Simulation summary

Calculations on CaI6Pb2 [No. 156] (+1.5% biaxial strain in the (0001) plane) with HSE06@PBE yield a calculated smallest direct gap of 2.938 eV.
Calculations on monoclinic HfO2 [P21/c] with DFT-HSE06 yield a calculated smallest direct gap of 5.655 eV. In the lab, it shows a smallest direct gap of 5.61 eV (monoclinic, powder, 300 K, diffuse reflectance).